Calculated properties

AtO2Sb (space group Cmcm), -1% (001) biaxial strain by rVV10 => strain energy per atom 1.712 meV/atom, half-trace of the in-plane stress tensor (compression negative) -1.363 GPa
AlNb4Ru3 (space group P4/mmm) by DFT (PBEsol) => lowest zone-center optical phonon frequency (negative if imaginary) 46.49 cm⁻¹
Mg3NSb (space group Pm-3m), P = 4 GPa by PBEsol0 => calculated E_gap 2.20 eV; vs expt.: Mg3NSb (Pm-3m): smallest direct gap = 1.3 eV (film, 295 K, optical absorption onset)
AsAuKRb (space group P21/m) by r2SCAN meta-GGA => mass per unit volume 5.273 g/cm^3, nearest-neighbor distance averaged over all atoms 2.975 Å, unit-cell edge length a 6.233 Å, cell length b 6.363 Å, unit-cell edge length c 6.568 Å, cell angle beta (conventional cell) 106.6 degrees
Mo7Ta (space group P4/mmm) by rMGGAC => calculated E_gap 0.00 eV
Cd3Hg2MgS6 (space group P3m1) by N12 => elastic stiffness c13 41.29 GPa, elastic stiffness c33 92.91 GPa, elastic stiffness c44 16.44 GPa, νH 0.355, polycrystalline longitudinal elastic wave velocity vl 3.941 km s⁻¹, transverse wave speed cT in a polycrystalline solid 1.869 km s⁻¹
GeLiP2 (space group I-42d) by r2SCAN meta-GGA => volume 20.7 A^3/atom
Nb3Se2Te4 (space group P3m1) by r2SCAN+rVV10 => formation energy per atom -0.65 eV/atom
Nb2Ru (space group P-3m1) by r2SCAN+rVV10 => electronic density of states near the Fermi level (within about 0.2 eV) 0.423 states/eV per atom
AgCl5Fr2 (space group P4/mmm) by r2SCAN meta-GGA => elastic stiffness c33 24.18 GPa, elastic stiffness c44 8.29 GPa, νH 0.264, polycrystalline longitudinal elastic wave velocity vl 2.188 km s⁻¹, transverse wave speed cT in a polycrystalline solid 1.239 km s⁻¹, Debye temperature from elastic constants 125.1 K
K2NaLiZn2S4 (space group C222) by r2SCAN meta-GGA => static k value 11.9
Ga2AsPS6Se2 (space group P1) by DFT (PBEsol) => average electronic part of the relative permittivity 6.798, polarization-averaged long-wavelength refractive index 2.607